Calculated properties

| Formula | Symmetry | System | expt. | Theory | Remark | Result |
|---|---|---|---|---|---|---|
| ZrCoNiSi2 | I-4m2 | - | - | DFT (PBEsol) | - | wavenumber of the lowest-lying optical phonon at the Brillouin zone centre (negative if imaginary) 173.3 1/cm |
| ScHfRuNi | F-43m | - | - | MACE-MPA-0 (machine-learned potential) | - | wavenumber of the lowest-lying optical phonon at the Brillouin zone centre (negative if imaginary) 131.7 1/cm |
| AgAlCdMnO4 | I-4 | - | - | mBEEF | - | highest spin magnetic moment among all atomic sites 4.487 μB; E_mix (ref. AgCd2AlO4 and AgMn2AlO4, both I-42m) -8.861 meV per atom |
| KRhTe2 | P-3m1 | - | - | MACE-MPA-0 (machine-learned potential) | without LO-TO splitting | highest phonon wavenumber at q = 0 (without LO–TO splitting) 183 1/cm |
| S2Si | P21/c | - | S2Si (bulk chain structure of edge-sharing tetrahedra, Ibam): highest zone-centre phonon 630 cm⁻¹ (Raman) | HSE06+D3(BJ) | without LO-TO splitting | highest phonon wavenumber at q = 0 (without LO–TO splitting) 620 1/cm |
| PdV | Pmma | uniaxially strained by +0.75% along [100] | - | MACE-MPA-0 (machine-learned potential) | without LO-TO splitting | highest phonon wavenumber at q = 0 (without LO–TO splitting) 192 1/cm |
| HfO8Zr3 | P2/m | - | - | GAM | - | mh* (harmonic average over directions) 2.148 m_e; shear modulus (VRH average) 96.15 GPa; E_VRH 246.9 GPa; ν_VRH 0.284; vL (polycrystal) 7.199 km s⁻¹ |
| C3HfNTi3 | Amm2 | - | - | DFT (r2SCAN) | - | e-ph coupling constant 0.383; mean free path of electrons at room temperature 9.338 nm |
| GaAlAsSb | R3m | +3% shear strain between [11-20] and [0001] | - | DFT (r2SCAN) | without LO-TO splitting | highest phonon wavenumber at q = 0 (without LO–TO splitting) 365 1/cm |
| Mg2O2S2Zr | Cm | - | - | MACE-MPA-0 (machine-learned potential) | - | heat of formation -2.1 eV per atom |
| BrCl2I | P-1 | at a pressure of 8 GPa | - | MACE-MPA-0+D3(BJ) (machine-learned potential) | - | wavenumber of the lowest-lying optical phonon at the Brillouin zone centre (negative if imaginary) 54.05 1/cm |
| SSe2TeW2 | Cm | - | - | rVV10 | doubtful: it relaxed to a cell whose proportions differ from the given one's by over 8% | mh* (harmonic average over directions) 0.916 m_e; shear modulus (VRH average) 32.70 GPa; E_VRH 80.47 GPa; maximum zone-centre vibrational frequency of the computational cell 381.1 1/cm; E_mix (ref. W2STe3 and W2SSe3, both P3m1) 7.151 meV per atom; ν_VRH 0.230 |
| S6TiZr | Pm | - | - | HSE06+D3(BJ) | - | heat of formation -1.4 eV per atom |
| AuCuPt2 | P4mm | - | - | hybrid DFT (HSE06) | - | mean density of states in a window of roughly ±0.2 eV centred on EF 0.425 states/eV per atom; mean magnitude of the group velocity on the Fermi surface 7.928 10⁵ m/s |
| Mg4S3Se2Sn | Imm2 | - | - | DFT (r2SCAN) | without LO-TO splitting | highest phonon wavenumber at q = 0 (without LO–TO splitting) 327 1/cm |
| C6PbSi5 | P31m | - | - | DFT (PBEsol) | - | wavenumber of the lowest-lying optical phonon at the Brillouin zone centre (negative if imaginary) 156.3 1/cm; ⟨ε∞⟩ 8.498; average lattice thermal conductivity at room temperature 118.4 W m-1 K-1; phonon thermal conductivity κph in the plane normal to c at room temperature 114.0 W m-1 K-1; lattice thermal conductivity parallel to c (300 K) 127.3 W m-1 K-1; κl,avg (300 K, no isotope scattering) 123.9 W m-1 K-1 |
| ScSb2Se2S2Br | C2/m | +1% uniaxial strain along [010] | - | r2SCAN+D3(BJ) | without LO-TO splitting | highest phonon wavenumber at q = 0 (without LO–TO splitting) 293 1/cm |
| La2Co2I | P-6m2 | - | - | DFT (r2SCAN) | - | c-axis resistivity–mean free path product 984.0 10⁻¹⁶ Ω m² |
| Ag3Hg2In3Te8 | P-4 | - | - | AM05 | - | theoretical band gap Eg 0.0 eV |
| AgAlTe2 | Pmn21 | - | - | DFT (r2SCAN) | - | heat of formation -0.4 eV per atom |
| AgAuZnZr | Imm2 | - | - | DFT (r2SCAN) | - | a-axis lattice constant 4.634 Å; length of lattice vector b 4.635 Å; unit-cell parameter c 6.570 Å; calculated density 10.86 g/cm3; average nearest-neighbor distance 2.840 Å; mean nearest-neighbour (NN) distance of zirconium for a coordination number of 8 2.840 Å |
| PdSb2 | Pnnm | uniaxially strained by +2.4% along [010] | - | DFT (r2SCAN) | - | mean density of states in a window of roughly ±0.2 eV centred on EF 0.380 states/eV per atom; E_strain 5.944 meV per atom; tension-positive uniaxial stress 3.252 GPa |
| Ca6Cu2AuBi3 | Immm | - | - | BEEF-vdW | - | V/N 28 A^3/atom |
| CdHg2ZnTeS3 | Cm | - | - | DFT (PBEsol) | - | transverse acoustic velocity vT in polycrystalline form 1.648 km s⁻¹; elastic-constant Debye temperature TD 187.2 K |
| ZnAl4Sb4S | R3m | - | - | PET-OMat-S (machine-learned potential) | - | C44 23.52 GPa; ν_VRH 0.276; vL (polycrystal) 4.524 km s⁻¹; transverse acoustic velocity vT in polycrystalline form 2.518 km s⁻¹; elastic-constant Debye temperature TD 273.4 K |
| Cl4Zr | I-42m | at a pressure of 8 GPa | - | HSE06+D3 | - | theoretical minimum vertical band gap 5.163 eV |
| InO2Sc | R-3m | - | - | SevenNet-l3i5 (machine-learned potential) | - | wavenumber of the lowest-lying optical phonon at the Brillouin zone centre (negative if imaginary) 95.49 1/cm |
| MgO6P2 | P-31m | - | - | PET-OMAD-S (machine-learned potential) | - | V/N 9 A^3/atom |
| Mo5Sb2Ti | P-4m2 | - | - | hybrid DFT (HSE06) | - | mean density of states in a window of roughly ±0.2 eV centred on EF 0.414 states/eV per atom |
| MgScTa | P3m1 | - | - | DFT (r2SCAN) | - | basal-plane ρλ 18.15 10⁻¹⁶ Ω m²; c-axis resistivity–mean free path product 113.5 10⁻¹⁶ Ω m² |
| Ge3SiV8 | P422 | fixed Mo8SiGe3 cell | - | hybrid DFT (HSE06) | - | theoretical band gap Eg 0.0 eV |
| Ag2GeS3 | Cc | - | - | r2SCAN+SOC | - | mh* (harmonic average over directions) 0.564 m_e |